First-principles data

Ca2InGaAs2 in P4mm, at 3 GPa / r2SCAN / volume 24.4 Å³ per atom
monoclinic silver(I) carbonate, 2.5 GPa / PBEsol / volume 11.8 Å³ per atom [measured: Ag2CO3 (P21/m) at ambient pressure: volume 12.57 Å³/atom (diffraction)]
NbMo<sub>3</sub> in Fm-3m / rMS-RPBEl / volume 16.1 Å³ per atom
Rh<sub>2</sub>AgIn<sub>3</sub> in P4/mmm / HSE06 / volume 17.6 Å³ per atom
germania in Ima2 / PBEsol / volume 19.2 Å³ per atom [measured: GeO2 (P42/mnm): volume 9.22 Å³/atom (diffraction)]
SnGePAs in R3m / LDA / volume 23.6 Å³ per atom
InAuSb<sub>2</sub> in Cmmm / PET-OMAD-S (machine-learned potential) / volume 25.7 Å³ per atom
Ta<sub>2</sub>Pb in I4/mmm, -2.4% (110) biaxial strain / MS2 / volume 18.8 Å³ per atom
CrB-type vanadium monoboride, -1.2% (100) biaxial strain / HSE06 / volume 8.6 Å³ per atom [measured: unstrained VB (Cmcm): volume 9.16 Å³/atom (295 K, diffraction)]
WCo<sub>3</sub>Al<sub>2</sub> in P4/mmm, -1.5% (001) biaxial strain / MS-PBEl / volume 11.6 Å³ per atom
Cs<sub>2</sub>TaNbO<sub>6</sub> in R3m / PET-OMAD-S (machine-learned potential) / volume 14.4 Å³ per atom
Hf<sub>2</sub>Nb<sub>2</sub>CN<sub>3</sub> in Cmmm / r²SCAN+SOC / volume 11.4 Å³ per atom
Ta<sub>3</sub>Ru<sub>4</sub>Cu in Pmmm, ε_[001] = +3%, uniaxial / HSE06 / volume 15.2 Å³ per atom
As3P in P-3m1 / optPBE-vdW / volume 25.8 Å³ per atom
ordered CdS<sub>0.75</sub>Te<sub>0.25</sub> in P-4m2 / r2SCAN / volume 27.6 Å³ per atom
Ca2BN2H in R-3m / r2SCAN / volume 15.6 Å³ per atom [measured: Ca2BN2H (Pnma): volume 14.04 Å³/atom (diffraction)]
Ti<sub>3</sub>Ir<sub>2</sub>Ga<sub>3</sub> in P-62m / PBEsol / volume 15.5 Å³ per atom
TiTa2Nb3C3 in R3 / HSE12 / volume 13.6 Å³ per atom
YRh<sub>2</sub>PtB in P4/mmm / PBEsol / volume 14.6 Å³ per atom
TiW in Imma / r2SCAN / volume 16.2 Å³ per atom
TiN in P-62m / GFN1-xTB (tight binding) / volume 9.8 Å³ per atom [measured: TiN (Fm-3m): volume 9.51 Å³/atom (diffraction)]
monoclinic Sb4SSeTe4 in Pm / LDA / volume 28.7 Å³ per atom
TaMnS<sub>4</sub> in P2/m / r²SCAN+rVV10 / volume 20.0 Å³ per atom
SrPt<sub>3</sub>Ga<sub>2</sub> in P6/mmm / SCAN / volume 17.8 Å³ per atom
Sn<sub>2</sub>PbSi in C2 / LDA / volume 30.0 Å³ per atom
LiLa<sub>2</sub>CuO<sub>2</sub>S<sub>2</sub> in P-4m2 / rMS-RPBEl / volume 17.3 Å³ per atom
Pb<sub>2</sub>FeO<sub>2</sub>F<sub>2</sub> in I4/mmm / r²SCAN+rVV10 / volume 15.3 Å³ per atom
Hg<sub>2</sub>Zn<sub>3</sub>CdSe<sub>6</sub> in P1 / PET-OMat-S (machine-learned potential) / volume 26.8 Å³ per atom
Ti<sub>3</sub>C<sub>2</sub>Ge in P6<sub>3</sub>/mmc, +1.6% (0001) biaxial strain / SevenNet-l3i5 (machine-learned potential) / volume 12.7 Å³ per atom
InAlN2 in Cm / PBEsol / volume 12.8 Å³ per atom
beryllium selenide in P-3m1 / GFN1-xTB (tight binding) / volume 19.2 Å³ per atom
Li<sub>2</sub>Mg<sub>2</sub>InGaO<sub>6</sub> in C2 / r2SCAN / volume 9.5 Å³ per atom